Simulation summary

compound & symmetry & experimental value & functional & remark & result \\
\hline
Sr2AlAsO6 & P63mc & - & r²SCAN & - & formation energy -2.68 eV per atom \\
Zr2P & P4/nmm & - & the learned potential PET-MAD, at its own relaxed structure and not DFT's & - & volume in a learned potential, at its own relaxed structure 18.71 Å³ per atom; formation energy in a learned potential, at its own relaxed structures -1.124 eV per atom; energy above rivals in a learned potential, at its own relaxed structures 98 meV per atom \\
NaZnAl2N3 & Pnc2 & - & r²SCAN & - & formation energy -0.96 eV per atom \\
TiMoAl6 & Cmmm & - & r²SCAN & - & net magnetic moment 0.00 μB per atom \\
PtCuGe2 & Pnnm & - & r2SCAN+rVV10 & - & net magnetic moment 0.00 μB per atom \\
AgRuTaO5 & Pc & - & r²SCAN & - & largest atomic moment 1.11 μB; magnetisation 0.00 T \\
Zn2MoO5 & Pnma & - & r²SCAN & - & net magnetic moment 0.00 μB per atom \\
BaSr5O6 & C2/m & - & diffusion Monte Carlo on cohesion (with LDA's fixed nodes, against r2SCAN) & - & correction by diffusion Monte Carlo to the cohesive energy -0.06 eV per atom \\
CaAgSe2 & P1 & - & r²SCAN & - & formation energy -1.18 eV per atom \\
perovskite barium zirconium sulfide & - & band gap = 1.78 eV (powder, diffuse reflectance) & HSEsol & - & calculated band gap 1.70 eV \\
Rb5Zr4F21 & P21 & - & r2SCAN+rVV10 & - & density 4.08 g/cm³; energy above competing phases 22 meV/atom; cohesive energy 5.37 eV/atom \\
Cu2ZnGe2 & P-3m1 & - & r²SCAN & - & density 6.80 g/cm³; cohesive energy 3.33 eV/atom; states at Fermi level 0.227 per eV per atom \\
Ag2HgMoS4(102) & I-42m & - & r²SCAN & perhaps lowered by a distortion & surface energy 0.11 J/m² \\
Cr3GaC & Pm-3m & - & r²SCAN & - & volume 12.3 Å³ per atom \\
LiCuO2 & I41/a & - & r2SCAN+U & - & density 4.65 g/cm³; energy above competing phases 65 meV/atom \\
Cr2Se2IBr & Imm2 & - & r2SCAN+rVV10 & - & bulk modulus 34 GPa \\
BaCr2Te4 & P-1 & - & r²SCAN & the magnetic order is undecided & largest atomic moment 3.21 μB; magnetisation 0.30 T; lead of parallel spins over the best other order 0.0 meV per magnetic atom \\
Mg2CoO4 & Fd-3m & - & r2SCAN+U & - & density 3.96 g/cm³; energy above competing phases 138 meV/atom \\
Sn3NbTe5 & P1 & - & r2SCAN+rVV10 & - & volume 31.1 Å³ per atom \\
Tl2MnF6 & F-43m & - & r²SCAN & - & largest atomic moment 3.92 μB; magnetisation 0.00 T; lead of parallel spins over the best other order -90.1 meV per magnetic atom \\
Ni8Sn & I4/mmm & - & PBEsol & - & net magnetic moment 0.28 μB per atom \\
ordered Sn0.8Si0.2 & P-6m2 & - & r²SCAN & - & density 4.59 g/cm³; energy above competing phases 117 meV/atom; cohesive energy 3.43 eV/atom \\
ReCo2Ir & Cmcm & - & r²SCAN & - & bulk modulus 293 GPa \\
KLiS & P4/nmm & - & r2SCAN+rVV10 & - & density 2.04 g/cm³; energy above competing phases -51 meV/atom; cohesive energy 3.32 eV/atom \\
HfTaW2 & R3m & - & a learned potential, Reuss's bound at 300 K, on a structure that the potential relaxed and DFT didn't & - & Reuss bulk modulus at 300 K by a learned potential 216.6 GPa \\
CdCo3S4 & P3m1 & - & r2SCAN+rVV10 & - & calculated band gap 0.60 eV \\
AuVSe3 & P-1 & - & r2SCAN+rVV10 & - & calculated band gap 0.00 eV \\
V33Cr3B16As6 & I4 & - & r²SCAN & - & density 6.48 g/cm³; energy above competing phases 9 meV/atom; cohesive energy 5.59 eV/atom; states at Fermi level 0.35 per eV per atom \\
Y2AlSi2 & Immm & - & r²SCAN & - & formation energy -0.77 eV per atom \\
Bi2SnO6 & P-1 & - & r²SCAN & - & net magnetic moment 0.00 μB per atom \\
Sr2Co2ScN3 & P2/m & - & r²SCAN & - & energy above competing phases 95 meV/atom \\
CuFeO(AsO4) & C2/c & - & HSE06 & - & calculated band gap 3.37 eV \\